formula, space group, lab value, method, remark, formation energy [eV per atom]
intermetallic K₅AuBi₂, R3̄m, -, hybrid DFT (HSE06), -, -0.46
Sn2P2Te5, P-3m1, -, DFT (LDA), -, -0.03
Zn₃SO₂, Pm, -, SCAN, doubtful: it includes the strain energy of another functional's geometry, -1.32
ordered Sc₀.₂₅In₀.₅Al₀.₂₅N, I4̄, -, DFT (LDA), -, -0.96
Sn₃CSi₂, Imm2, -, r²SCAN+rVV10, -, 0.47
ordered Al₀.₂₅In₀.₂₅Ga₀.₅P₀.₇₅As₀.₂₅, Cm, -, DFT (r2SCAN), -, -0.51
tetragonal SrWO₄, -, "formation enthalpy = -1639 kJ/mol (298 K, Barin's thermochemical tables)", DFT (LDA), -, -3.00
rubidium gold iodide (Rb₃AuI₂), Immm, -, DFT (LDA), -, -1.17
intermetallic BaNa₂Mg, Fm3̄m, -, DFT (PBEsol), -, 0.07
intermetallic ZrInZn₂, I4̄m2, -, MACE-MPA-0 (machine-learned potential), -, -0.12
intermetallic Pd₃Cu, Pmmm, -, hybrid DFT (HSE06), -, -0.10
intermetallic SrCa₂Ag, P4mm, -, PET-OMat-S (machine-learned potential), -, -0.14
Zn₄Mg₂Se₄TeS, Cm, -, PET-MAD-S 1.6 (machine-learned potential), -, -0.99
GeSi₅C₆, R3, -, LAK, doubtful: it includes the strain energy of another functional's geometry, -0.18
ordered Sn₀.₅Ge₀.₅Se₂, C2/m, -, DFT (LDA), -, -0.23
manganese rhodium telluride (MnRhTe), F4̄3m, -, TM, -, -0.24
yttrium indium gallium nitride (YIn₂GaN₄), Pmm2, -, DFT (PBEsol), -, -0.47
PSF₃, Pmn2₁, -, optPBE-vdW, -, -2.00
strontium silver sulfide (SrAg₂S₂), I4₁/amd, -, DFT (PBEsol), -, -0.91
lithium magnesium tin selenide (Li₂MgSnSe₄), P2/m, -, vdW-DF2, -, -1.00
intermetallic ZrV₂Ru₃, P4/mmm, -, r²SCAN+SOC, -, -0.40
silver yttrium telluride (AgYTe₂), R3m, -, DFT (PBEsol), -, -0.65
ordered Sn₀.₂Ge₀.₁Si₀.₇, R3m, -, WC, doubtful: it includes the strain energy of another functional's geometry, 0.12
ruthenium oxide (Ru₂O₅), C2/m, -, DFT (r2SCAN), -, -0.91